Calculated properties

formula & space group & system & experiment & method & remark & cell volume per atom [A^3/atom] \\
\hline
ScGa$_{3}$ & Fm-3m, no. 225 & - & ScGa3 (Pm-3m): volume 17.17 Å³/atom (diffraction) & r2SCAN+SOC & - & 18 \\
CaMnSn & P4/nmm, no. 129 & - & volume 25.13 Å³/atom (diffraction) & MACE-MPA-0 (machine-learned potential) & not the ground state & 26 \\
wolframite indium tantalate & P2/c, no. 13 & - & volume 11.98 Å³/atom (diffraction) & MACE-MPA-0 (machine-learned potential) & - & 13 \\
Ga$_{2}$AlPAs$_{2}$ & P3m1, no. 156 & - & - & GFN1-xTB (tight binding) & - & 23 \\
r-boron nitride & R3m, no. 160 & - & BN (F-43m): volume 5.91 Å³/atom (diffraction) & rev-vdW-DF2 & - & 9 \\
Ti2CuAg3 & P-6m2 & +1.5% biaxial strain in the (11-20) plane & - & TM & doubtful: the cell isn't fully relaxed & 16 \\
tetragonal BaPbO3 & I4/mcm & -1% biaxial strain in the (100) plane & unstrained BaPbO3 (C2/m): volume 15.47 Å³/atom (diffraction) & MACE-MPA-0 (machine-learned potential) & - & 16 \\
NiRhCo$_{8}$ & P4/m, no. 83 & - & - & DFT (PBEsol) & - & 11 \\
In$_{2}$AlGaSe$_{4}$ & P1, no. 1 & - & - & DFT-LDA & - & 25 \\
Ti$_{3}$HfC$_{2}$N$_{2}$ & Cmmm, no. 65 & - & - & r2SCAN-L & - & 10 \\
NbIn$_{3}$ & I4/mmm, no. 139 & - & - & DFT (PBEsol) & - & 20 \\
Sc3RuPt2 & P4/mmm & - & - & PET-OMat-S (machine-learned potential) & - & 17 \\
Mg$_{3}$Sc$_{2}$Os & P4/mmm, no. 123 & - & - & LAK & - & 21 \\
ordered Sn$_{1.5}$Si$_{1.5}$Pb & P3m1, no. 156 & - & - & PBEsol+D3(BJ) & - & 30 \\
InAsO4 & Cmcm & - & - & DFT (PBEsol) & - & 13 \\
MgZr4InC2 & P-6m2 & - & - & DFT (PBEsol) & - & 18 \\
Mg$_{2}$LaHgP$_{3}$ & P6$_{3}$/mmc, no. 194 & -1.2% uniaxial strain along [11-20] & - & HSE06 hybrid DFT & - & 24 \\
ordered WSi$_{0.5}$Ge$_{0.5}$ & P2/m, no. 10 & - & - & DFT (PBEsol) & - & 15 \\
La3HfSc2Ga6 & Cmmm & - & - & HSE06 hybrid DFT & - & 22 \\
Zr$_{2}$TaRh & P4/mmm, no. 123 & - & - & PET-OMat-S (machine-learned potential) & - & 19 \\
BiSc₂NaO₆ & R3, rhombohedral & - & - & DFT (PBEsol) & - & 13 \\
tetragonal germanium phosphide & - & - & GeP (C2/m): volume 20.75 Å³/atom (90 K, diffraction) & DFT (PBEsol) & - & 17 \\
Ag10InSn & C2/m & - & - & DFT (PBEsol) & - & 18 \\
ZrTaPt & P4/nmm, no. 129 & - & - & DFT (PBEsol) & - & 19 \\